{"formula": "tetragonal Cu2GeO4", "sg": "I-42m", "xc": "SevenNet-l3i5 (machine-learned potential)", "remark": "doubtful: it relaxed to a cell whose proportions differ from the given one's by over 8%", "shear modulus (Hill average) [GPa]": 27.73, "Young's modulus (Hill average) [GPa]": 74.88, "elastic constant C11 [GPa]": 193.9, "elastic constant C12 [GPa]": 125.6, "elastic constant C13 [GPa]": 70.97, "elastic constant C33 [GPa]": 59.13}
{"formula": "elpasolite Cs2LiLaCl6", "sg": "Fm-3m", "xc": "RPBE", "shear modulus (Hill average) [GPa]": 8.26, "Young's modulus (Hill average) [GPa]": 21.60, "elastic constant C11 [GPa]": 26.86, "elastic constant C12 [GPa]": 14.62, "elastic constant C44 [GPa]": 10.10}
{"formula": "trigonal Cd6S4SeTe", "sg": "P3m1", "xc": "Stillinger-Weber (force field)", "shear modulus (Hill average) [GPa]": 33.97, "Young's modulus (Hill average) [GPa]": 84.95, "elastic constant C11 [GPa]": 103.4, "elastic constant C12 [GPa]": 35.17, "elastic constant C13 [GPa]": 31.21, "elastic constant C33 [GPa]": 108.8}
{"formula": "α-quartz silica", "xc": "PBE", "shear modulus (Hill average) [GPa]": 44.06, "Young's modulus (Hill average) [GPa]": 94.54, "elastic constant C11 [GPa]": 83.53, "elastic constant C12 [GPa]": 6.19, "elastic constant C13 [GPa]": 13.82, "observed": "shear modulus 45 GPa (quartz), Young's modulus 75.8 GPa (quartz, single crystal, whisker, 2-10 micron), C11 86.8 GPa (quartz, trigonal, single crystal, 298 K), C12 7.04 GPa (quartz, single crystal), C13 11.9 GPa (experiment quoted from Kushibiki et al.)"}
{"formula": "trigonal Zn3SSeTe", "sg": "P3m1", "xc": "Stillinger-Weber (force field)", "shear modulus (Hill average) [GPa]": 36.52, "Young's modulus (Hill average) [GPa]": 96.66, "elastic constant C11 [GPa]": 162.9, "elastic constant C12 [GPa]": 77.26, "elastic constant C13 [GPa]": 56.72, "elastic constant C33 [GPa]": 126.2}
{"formula": "TaSbO5", "sg": "Pm", "xc": "PET-MAD-S 1.6 (machine-learned potential)", "shear modulus (Hill average) [GPa]": 67.37, "Young's modulus (Hill average) [GPa]": 181.2, "Poisson's ratio (Hill average)": 0.344, "longitudinal speed of sound in a polycrystal [km/s]": 6.547, "transverse speed of sound in a polycrystal [km/s]": 3.190, "elastic Debye temperature [K]": 445.8}
{"formula": "rhombohedral SnCSi6", "sg": "R3m", "xc": "PBE", "shear modulus (Hill average) [GPa]": 57.05, "Young's modulus (Hill average) [GPa]": 141.8, "elastic constant C11 [GPa]": 174.5, "elastic constant C12 [GPa]": 55.15, "elastic constant C13 [GPa]": 46.77, "elastic constant C33 [GPa]": 180.6}
{"formula": "CaMnAsBi", "sg": "I4/mmm", "xc": "PET-OMat-S (machine-learned potential)", "shear modulus (Hill average) [GPa]": 23.07, "Young's modulus (Hill average) [GPa]": 58.89, "elastic constant C11 [GPa]": 83.99, "elastic constant C12 [GPa]": 23.72, "elastic constant C13 [GPa]": 29.59, "elastic constant C33 [GPa]": 62.90}